Simulation summary

Sc2GaN3 (P-6m2)
functional: HSEsol
computed Eg: 1.92 eV

L12 MnPd3 (Pm-3m)
functional: GGA-PBEsol
net magnetization: 1.12 Bohr magnetons per atom

LiNbO3 (C2/m), -0.5% biaxial strain parallel to (001)
functional: GGA-PBEsol
mean atomic volume: 11.8 A^3/atom
expt.: unstrained LiNbO3 (R3c): volume 10.62 Å³/atom (300 K, diffraction)

SiC (R-3m), +0.8% strain applied along the [11-20] axis
functional: MEAM (force field)
mean atomic volume: 9.9 A^3/atom
expt.: unstrained SiC (R3m): volume 10.33 Å³/atom (diffraction)

GaAlPAs (P3m1), -0.5% biaxial strain parallel to (0001)
functional: GGA-PBEsol
remark: without LO-TO splitting
maximum zone-center phonon frequency (no LO-TO splitting): 429 cm-1

Li2TeO3 (Cc), +0.5% biaxial strain in the (100) plane
functional: mBJ
computed minimum direct band gap: 3.934 eV

cubic BN
functional: DFT-LDA
computed minimum direct band gap: 8.839 eV
expt.: BN (hexagonal (h-BN), P63/mmc): smallest direct gap 6.4 eV (film, 300 K, photocurrent spectroscopy)

K4ZnBi2 (C2221)
functional: HSE06@PBE
computed Eg: 0.94 eV

PbBr2 (P63mc)
functional: DFT-LDA
mean atomic volume: 32.2 A^3/atom
expt.: PbBr2 (Pnma): volume 30.34 Å³/atom (diffraction)

Ge2ZrHfO6 (Pmm2)
functional: optB88-vdW
mean atomic volume: 14.1 A^3/atom

TiAu (Pm-3m), on the lattice of TiZn
functional: r²SCAN
computed Eg: 0.00 eV

GaAl4As5 (Cm), -2% strain applied along the [001] axis
functional: GGA-PBEsol
remark: doubtful
electron effective mass m*: 0.31 m_0

RuPdSn8 (I-4c2)
functional: vdW-DF-cx
average DOS within approximately ±0.4 eV of the Fermi level: 0.477 states/eV per atom

InAlN2 (Cm), -0.75% uniaxial strain along [010]
functional: PET-OMat-S (machine-learned potential)
total energy per atom referenced to zero strain: 0.492 meV atom⁻¹
stress along the uniaxial loading direction (positive for tension): -1.667 GPa

Cu2HfWO6 (R-3)
functional: DFT-LDA
remark: doubtful: it includes the strain energy of another functional's geometry
E_form: -2.26 eV atom⁻¹

SiGe (Pmm2), +2.4% biaxial strain parallel to (001)
functional: GGA-PBE
remark: without LO-TO splitting
maximum zone-center phonon frequency (no LO-TO splitting): 440 cm-1
expt.: Si0.5Ge0.5 (diamond-type random alloy, Fd-3m): highest zone-centre phonon 490 cm⁻¹ (film, 300 K, Raman scattering)

cubic HfO2 (Fm-3m)
functional: PW91
computed minimum direct band gap: 3.786 eV
expt.: HfO2 (monoclinic, P21/c): smallest direct gap 5.61 eV (powder, 300 K, diffuse reflectance)

LuYO3 (P3m1)
functional: GGA-PBE
mean atomic volume: 13.4 A^3/atom

rhombohedral BaTiO3 (R3m), +1.6% biaxial strain in the (0001) plane
functional: GGA-PBE
total energy per atom referenced to zero strain: 5.350 meV atom⁻¹
half-trace of the in-plane stress tensor (compression negative): 4.003 GPa

Mo3SSe3Te2, sheet, +1% biaxial strain in its plane
functional: DFT-LDA
computed minimum direct band gap: 1.342 eV

CdZnGe4O10 (Amm2), -0.8% biaxial strain parallel to (001)
functional: DFT-LDA
remark: doubtful: it relaxed to a cell whose proportions differ from the given one's by over 8%
total energy per atom referenced to zero strain: 0.989 meV atom⁻¹
half-trace of the in-plane stress tensor (compression negative): -1.819 GPa

Pb4SeTe3 (R3m)
functional: PET-OMAD-S (machine-learned potential)
mean atomic volume: 41.6 A^3/atom

TaNbO5 (P21/m), (001) in-plane biaxial strain of +3.6%, no out-of-plane cell relaxation
functional: RPBE
computed minimum direct band gap: 1.753 eV

Sr2ZrNbO6 (P4/mmm)
functional: GGA-PBE
elastic stiffness coefficient c33: 325.5 GPa
elastic stiffness coefficient c44: 62.18 GPa